First-principles data

1. GaAlInB2N5 in Cm, -1.6% biaxial strain in the (001) plane: r2SCAN static dielectric constant 14
2. cubic AlMgPt6 in Fm-3m: PBEsol volume 15 Å³/atom
3. monoclinic Nb3TaAs4 in C2: HSE06 calculated band gap 0.0 eV
4. ZrRuTe in F-43m, +0.8% uniaxial strain along [111]: DSH calculated band gap 1.5 eV
5. orthorhombic Ga5PAs3Sb in Imm2: vdW-DF hole mass (harmonic mean over directions) 0.082 m_e
6. cubic perovskite MgCsCl3 in Pm-3m: BLYP calculated smallest direct gap 3.970 eV; vs observed: MgCsCl3 (P63/mmc): band gap 8.5 eV
7. rhombohedral B7P4Sb3 in R3m: PET-OMAD-S (machine-learned potential) (remark: without LO-TO splitting) highest zone-center phonon frequency 777 cm-1
8. PtNiGeSi in Pmm2: HSE06 calculated band gap 0.0 eV
9. monoclinic Mo2GeSi3 in Cm: PBEsol lowest optical phonon at the zone centre (negative if imaginary) 180.1 cm⁻¹, electron-phonon coupling constant λ 0.099, electrons' mean free path at 300 K 31.75 nm
10. cubic AlNiAgTi in F-43m, with the lattice vectors of TiRhNiAl: HSE12s density of states within about 0.2 eV of the Fermi level 0.364 states/eV per atom, spin polarisation near the Fermi level -18.24 %, largest spin moment on one atom 0.244 μB
11. rock-salt BaTe in Fm-3m, +3% (110) biaxial strain, out-of-plane dimension fixed: rev-vdW-DF2 (remark: without LO-TO splitting) highest zone-center phonon frequency 88 cm-1
12. orthorhombic CuCa2O3 in Immm, ε_biax = +2% in the (100) plane: PBEsol volume 13 Å³/atom; vs observed: unstrained CuCa2O3 (Immm): volume 12.56 Å³/atom (diffraction)
13. monoclinic Zn2HgMgTeSe3 in Cm: SevenNet-0 (machine-learned potential) shear modulus (Hill average) 15.42 GPa, Young's modulus (Hill average) 41.62 GPa, highest zone-centre vibration of the computed cell 264.3 cm⁻¹, energy of mixing from MgHgZn2Se4 and MgHgZn2Te4 in the I-42m structure 8.408 meV/atom, Poisson's ratio (Hill average) 0.350, longitudinal speed of sound in a polycrystal 3.514 km/s
14. La3In2Ge in P-3m1: MACE-MPA-0 (machine-learned potential) (remark: without LO-TO splitting) highest zone-center phonon frequency 136 cm-1
15. trigonal MgLiKTe2 in P3m1: LDA+U elastic constant C13 14.98 GPa, elastic constant C33 40.58 GPa, elastic constant C44 16.64 GPa, Poisson's ratio (Hill average) 0.260, longitudinal speed of sound in a polycrystal 3.551 km/s, transverse speed of sound in a polycrystal 2.022 km/s
16. orthorhombic ZnMg2S2Te in Cmc21: PET-OMAD-S+D3(BJ) (machine-learned potential) volume 24 Å³/atom